{"formula": "Hf2Mg3O7", "sg": "Cmc21", "case": "ε_biax = +1.5% in the (001) plane", "xc": "r²SCAN", "calculated E_g [eV]": 5.00}
{"formula": "Al6Se7", "sg": "P21/m", "case": "+2% biaxial strain in the (100) plane", "xc": "HSE06", "remark": "doubtful: the step to a band edge, which was taken from another method's bands, may not hold here", "calculated E_g [eV]": 0.56}
{"formula": "In2BiF", "sg": "P4/nmm", "xc": "PBE+D3(BJ)", "calculated E_g [eV]": 0.00}
{"formula": "cubic perovskite TiCdO3", "sg": "Pm-3m", "xc": "GGA-PBE", "remark": "doubtful: the gap is so narrow that the bands may be crossed or inverted", "calculated E_g [eV]": 0.05, "measured": "TiCdO3 (Pnma): band gap 2.8 eV (powder, diffuse reflectance)"}
{"formula": "ordered Cd0.375Mg0.625S", "sg": "P3m1", "xc": "GGA-PBE", "calculated E_g [eV]": 1.84}
{"formula": "Al3P2As", "sg": "Pmm2", "xc": "HSE06@PBE", "calculated E_g [eV]": 1.99}
{"formula": "cadmium thiogallate (Ga2CdS4)", "xc": "PBE+D3(BJ)", "calculated E_g [eV]": 2.28, "measured": "band gap 3.44 eV"}
{"formula": "Ge2Sb2S2Te3", "sg": "Cm", "xc": "r²SCAN", "calculated E_g [eV]": 0.33}
{"formula": "ordered Cd0.25Mg0.5Zn0.25Te", "sg": "P-42m", "case": "+2% axial strain along [100] at fixed cross-section", "xc": "HSE06@PBE", "calculated E_g [eV]": 2.24}
{"formula": "TiSi2O6", "sg": "C222", "xc": "GGA-PBE", "calculated E_g [eV]": 4.08}
{"formula": "SnZr2Pb3O9", "sg": "Pm", "xc": "HSE06", "calculated E_g [eV]": 3.86}
{"formula": "BiScSTe2", "case": "sheet, +1% biaxial strain in its plane", "xc": "HSE06", "calculated E_g [eV]": 1.40}
{"formula": "rock-salt LaSe", "xc": "PBEsol+SOC", "calculated E_g [eV]": 0.00, "measured": "band gap 0 eV (NaCl type, a metal, no gap)"}
{"formula": "TiMg2GeO6", "sg": "R3", "case": "uniaxial [0001] strain of +1%", "xc": "PBE+U", "calculated E_g [eV]": 3.65}
{"formula": "ordered W0.5Mo0.5Te2", "sg": "Cm", "case": "pressure: 4 GPa", "xc": "GW (G₀W₀@PBE)", "calculated E_g [eV]": 0.74}
{"formula": "AlGa2N3", "sg": "P3m1", "case": "strained +6.75% in shear between [1-100] and [0001]", "xc": "GW (G₀W₀@PBE)", "calculated E_g [eV]": 3.16, "measured": "AlGa2N3 (alloy, P63mc): band gap 4.09 eV (film, photoluminescence peak)"}
{"formula": "ZnScInO4", "sg": "R3m", "case": "uniaxial [11-20] strain of +2%", "xc": "GGA-PBEsol", "calculated E_g [eV]": 1.75}
{"formula": "CdZnAsI", "sg": "R3m", "xc": "r²SCAN", "remark": "doubtful: the gap is so narrow that the bands may be crossed or inverted", "calculated E_g [eV]": 0.12}
{"formula": "PbCdSSe", "sg": "P3m1", "xc": "HSE06@PBE", "calculated E_g [eV]": 1.64}
{"formula": "MoW2O9", "sg": "Cmmm", "case": "ε_biax = +3.6% in the (001) plane", "xc": "PBE0@PBE", "calculated E_g [eV]": 2.42}
{"formula": "BVO4", "sg": "I-4", "xc": "HSE06", "calculated E_g [eV]": 4.40}
{"formula": "WHfO4", "sg": "Pc", "case": "uniaxial [001] strain of +1%", "xc": "PW91", "calculated E_g [eV]": 0.00}
{"formula": "MgAl2SiO6", "sg": "P-6m2", "xc": "vdW-DF-C09", "calculated E_g [eV]": 1.38}
{"formula": "spinel FeCr2S4", "sg": "Fd-3m", "case": "at 4 GPa", "xc": "r²SCAN", "calculated E_g [eV]": 0.00}